Computed values

MACE-MPA-0 (machine-learned potential) predicts that lithium cadmium gallium sulfide (LiCd₂GaS₄) (I-4) has a lowest zone-center optical phonon frequency (negative if imaginary) of 62.21 1/cm.

LDA predicts that the Co-Pd compound Co₅Pd (P4/mmm) (+3% biaxial strain in the (110) plane) has a net spin moment of 1.41 μ_B/atom.

r2SCAN+D3(BJ) predicts that alpha-nitrogen (N) (at 2 GPa) has a mean atomic volume of 15.9 Å³ per atom.

HSE06 gives palladium nickel germanide (PdNiGe) (P4/nmm) an average DOS within approximately ±0.2 eV of the Fermi level of 0.132 states/eV per atom.

r2SCAN+D3(BJ)+SOC gives ordered SrSi₀.₂₅Ge₀.₇₅ (Cm) (remark: doubtful: it includes the strain energy of another functional's geometry) an E_form of -0.70 eV/atom.

MACE-MPA-0 (machine-learned potential) gives LiIrSn2O6 (R3) a second-order elastic constant C44 of 61.22 GPa, a VRH Poisson's ratio of 0.275, a longitudinal sound velocity v_l (polycrystalline) of 4.893 km/s, a polycrystalline transverse sound velocity of 2.725 km/s and a Debye temperature from elastic wave velocities of 397.0 K.

SevenNet-l3i5 (machine-learned potential) predicts that the Co-Ni-Pd compound CoNiPd₂ (P-6m2) has a mean atomic volume of 13.4 Å³ per atom.

r²SCAN gives thallium nickel scandium fluoride (TlNiScF₆) (P312) a conduction-band effective mass of 4.68 m₀.

HSE06 predicts that lead tin selenide (Pb₅SnSe₆) (P-3m1) has a calculated minimum direct band gap of 0.590 eV.

GGA-PBEsol predicts that B1 Ga2 In1 P4 (P-4m2) has an E_form of -0.15 eV/atom.

HSE06 predicts that potassium barium molybdenum telluride (KBaMo₆Te₆) (P-6) has an E_form of -0.66 eV/atom.

HSE06 gives the Sc-Pb compound Sc₅Pb₄ (C2/m) an E_form of -0.47 eV/atom.

GGA-PBEsol gives alpha-Y₂Si₂O₇ (+0.5% uniaxial strain along [001]) a mean atomic volume of 11.9 Å³ per atom. When unstrained Y2Si2O7 (P-1) is measured, the volume is 11.89 Å³/atom (diffraction).

GGA-PBEsol predicts that YTeSe2O (P4/nmm) (on the lattice of LaTeSe2O) has an average DOS within approximately ±0.2 eV of the Fermi level of 0.161 states/eV per atom.

r²SCAN predicts that ordered Ba₀.₅Sr₀.₅TlI₃ (R3) (+4.5% uniaxial strain along [0001]) has a mean atomic volume of 50.7 Å³ per atom.

GGA-PBEsol predicts that ordered Mg₀.₅Hg₀.₂₅Zn₀.₂₅S (P3m1) has a conduction-band effective mass of 0.17 m₀.

PET-OMAD-S (machine-learned potential) gives Be1 Ge2 Hg1 P4 (I-4) a bulk modulus B of 81 GPa.

LDA predicts that the Mn-Co-Sn compound MnCoSn₂ (P6/mmm) (spins 120° order) has a calculated energy gap of 0.00 eV.

GGA-PBEsol gives the Ti-Fe-Tl compound TiFe₃Tl₂ (P4/mmm) an E_form of 0.26 eV/atom.

r²SCAN predicts that nickel titanium oxide (NiTiO₃) (R32) (-4.5% biaxial strain in the (0001) plane) (remark: not the ground state) has a perpendicular strain ε_⊥ along the (0001) normal of 4.279 %.

r²SCAN predicts that the Y-Co-Cu compound Y₂CoCu (P4/mmm) (remark: not the ground state) has a density ρ of 6.170 g/cm3, a mean nearest-neighbour (NN) spacing of 2.957 angstrom, an a-axis lattice constant of 3.441 angstrom, a cell parameter along the c axis of 6.825 angstrom and an average nearest-neighbor distance at the 8-coordinate Cu site of 3.002 angstrom.

PBEsol+DMFT gives the Mn-Pd-Pt compound MnPd₂Pt₉ (P4/mmm) (on the lattice of MnCo2Pt9) a max. long-lived d moment (PM state) of 3.974 μB and a maximum instantaneous local moment of a d shell of 4.079 μB.

HSE06 predicts that the Np-Ga compound NpGa₃ (P4/mmm) (+2.25% uniaxial strain along [110], other dimensions held) (remark: not the ground state) has a net spin moment of 0.00 μ_B/atom.

PET-OMat-S (machine-learned potential) predicts that the V-Nb-Mo compound V₄Nb₄Mo (I4/mmm) has a lowest zone-center optical phonon frequency (negative if imaginary) of 104.8 1/cm.